DFT results

Au, (111) film, about 7 Å thick, with Ni for the outermost Au
functional: RPBE
work function: 4.6 eV

CdCl2-type cobalt(II) chloride, ultrathin sheet, 3L
functional: rev-vdW-DF2
maximum local spin moment: 2.482 μB

(11-20) trigonal AgCuI₂ surface [P3m1], 10.8 Å thick film
functional: PBE
computed Eg^dir: 1.779 eV

In2GaP3 [Imm2]
functional: r²SCAN
volume: 24 Å^3/atom

(100) orthorhombic TaNbN₂ surface [Imm2], 8.8 Å thick film
functional: PET-OMat-S (machine-learned potential)
surface energy per unit area: 2.7 J/m2

Co6Pd [C2/m]
functional: PW91
net magnetic moment μ: 1.5 μB per atom

(110) zincblende magnesium telluride surface, 4.6 Å thick film
functional: r²SCAN
E_vac − E_CBM: 2.8 eV

(11-20) trigonal AlGaAs₂ surface [P3m1], 12.0 Å thick film
functional: PBEsol
E_vac − E_CBM: 4.1 eV

(110) tetragonal HfZrZn surface [I4mm], 4.5 Å thick film
functional: PBE
work function: 4.2 eV

(100) orthorhombic CoPtGe₂ surface [Pmn2₁], 5.4 Å thick film
functional: revPBE
N(E) within ~0.2 eV of EF: 0.717 states/eV per atom

monoclinic GeSiN₂O [P2₁]
functional: HSE06@PBE
computed largest energy gap near the Fermi level: 5.373 eV
computed occupied-unoccupied gap: 5.373 eV

rock-salt InSe [Fm-3m]
functional: LDA
volume: 24 Å^3/atom

(100) tetragonal Cd₂ZnS₂Se surface [I-4m2], 8.1 Å thick film
functional: LDA
remark: doubtful: it includes the strain energy of another functional's geometry
surface energy per unit area: 0.5 J/m2

monoclinic TaSnSe₄ [P2/m], ultrathin sheet, 2L
functional: r²SCAN
work function: 5.4 eV

trigonal SnGeSe₄ [P-3m1], In-for-Sn substitution, sublattice concentration 1/4
functional: SevenNet-0 (machine-learned potential)
remark: doubtful: it includes the strain energy of another functional's geometry
substitution energy: 0.3 eV

rhombohedral Pb₂SeTe [R-3m]
functional: HSEsol
computed Eg^dir: 1.000 eV
measured: PbSe0.5Te0.5 (alloy, Fm-3m): band gap = 0.3 eV (300 K, optical gap)

hexagonal RbLiO [P6₃/mmc], Ni-for-Li substitution, sublattice concentration 1/8
functional: HSE06
computed largest energy gap near the Fermi level: 2.117 eV
computed occupied-unoccupied gap: 0.000 eV
total spin moment per cell: 1 μB
maximum local spin moment: 0.861 μB

(11-20) trigonal CdHgS₂ surface [P3m1], 8.3 Å thick film
functional: PBEsol
computed Eg^dir: 1.360 eV

rhombohedral TiTaCN [R3m], S-for-C substitution, sublattice concentration 1/7
functional: RPBE
N(E) within ~0.4 eV of EF: 0.392 states/eV per atom

(110) tetragonal NaLiGaH₂ surface [I4mm], 4.3 Å thick film
functional: PET-OMat-S (machine-learned potential)
surface energy per unit area: 0.3 J/m2

FeCo3 [P4/mmm], (110) surface, 3.5 Å film
functional: MEAM (force field)
surface energy per unit area: 2.1 J/m2

carbon, substitutional N atom in a sheet, sublattice concentration 1/32
functional: r²SCAN
computed largest energy gap near the Fermi level: 0.204 eV

(010) orthorhombic MnCoP surface [Pnma], 3.4 Å thick film
functional: PBEsol
N(E) within ~0.2 eV of EF: 0.856 states/eV per atom
degree of spin polarisation around EF: -15.50 %
maximum local spin moment: 2.966 μB

hexagonal InFeO₃ [P6₃/mmc], neutral vacancy on the O sublattice (3-fold site), 30-site supercell
functional: LDA
N(E) within ~0.4 eV of EF: 0.507 states/eV per atom
degree of spin polarisation around EF: -71.70 %
total spin moment per cell: 14.99 μB
maximum local spin moment: 2.249 μB

monoclinic In₂Sc₃N₅ [C2/m]
functional: PBEsol
mean bond length at the In site for 6-fold coordination: 2.309 angstrom

trigonal In₂SeS [P3m1], ultrathin sheet, 1L
functional: revPBE+D3(BJ)
remark: doubtful
ionization potential: 6.2 eV

NbIrGe [Pnma], (010) surface, 3.9 Å film
functional: PBE
surface energy per unit area: 1.8 J/m2

monoclinic HfO2 [P21/c]
functional: PBEsol
lattice parameter a: 5.104 angstrom
b: 5.188 angstrom
lattice parameter c: 5.266 angstrom
measured: a = 5.117, b = 5.175, c = 5.291 Å (on the paper's own axes)

(11-20) trigonal InAlAs₂ surface [P3m1], 8.3 Å thick film
functional: PBEsol
ionization potential: 5.3 eV

tetragonal KCu₄S₃ [P4/mmm], neutral vacancy on the Cu sublattice, 32-site supercell
functional: r²SCAN
remark: doubtful
N(E) within ~0.4 eV of EF: 0.475 states/eV per atom

monoclinic MoVS₃Te [Pm]
functional: r²SCAN
net magnetic moment μ: 0.1 μB per atom

WMo2 [Fmmm], (001) surface, 13.3 Å film
functional: optB88-vdW
N(E) within ~0.2 eV of EF: 0.777 states/eV per atom